Simulation summary

PBE+D3(BJ) predicts that substitutional Pb on the In site in InGaSSe (space group R3m, rhombohedral) (1 of 7 replaced) has a lattice parameter a of 3.826 Å, a lattice parameter c of 24.06 Å, an average nearest-neighbor distance at the 4-coordinate dopant site of 2.770 Å and a volume change per atom of 1.449 %. PBEsol gives Cd₂Zn₂S₃Se (space group Cm, monoclinic) a lattice parameter a of 14.86 Å, a lattice constant b of 3.986 Å and a lattice parameter c of 6.905 Å. PBE predicts that Ru₂GeSi (space group P2₁, monoclinic) has a theoretical E_LUMO − E_HOMO of 0.157 eV. HSE06 gives substitutional As on the Se site in SnSSe (space group P3̄m1, trigonal) (1 of 8 replaced) a theoretical width of the largest electronic gap close to E_F of 0.470 eV, a theoretical E_LUMO − E_HOMO of 0.000 eV, a total magnetization of the cell of 1 μB and a max. atomic spin moment m_s of 0.263 μB. In the lab, SnSSe (alloy, P-3m1) shows a band gap of 1.59 eV (nanostructure, diffuse reflectance). LDA predicts that Co₂AlPb₂ (space group P3̄m1, trigonal) has a cell volume per atom of 18.2 Å³/atom. PET-OMat-S (machine-learned potential) gives the (112̄0) surface of WC-type MoP (9.6 Å thick) a surface energy γ of 2.29 J/m^2. PBE+D3(BJ) gives Ca₁₂Si₃GeO₄ (space group Pmm2, orthorhombic) a ΔE_f of -1.55 eV/atom. MACE-MPA-0 (machine-learned potential) predicts that baddeleyite TiO₂ has a cell volume per atom of 10.0 Å³/atom. Measurements on TiO2 (P21/c) find a volume of 8.68 Å³/atom (diffraction).